| Formula | Space group | experiment | Theory | Result |
|---|---|---|---|---|
| B20 manganese monosilicide | - | formation enthalpy -0.314 eV/atom (298 K) | revTPSS | formation energy per atom -0.6 eV/atom |
| EuMg2Sb2 | P-3m1, No. 164 | a = 4.653, c = 7.667 Å (trigonal CaAl2Si2-type, single crystal, 6.6 K, single-crystal neutron diffraction) | r2SCAN | unit cell dimension a 4.702 Å; lattice parameter c 7.710 Å |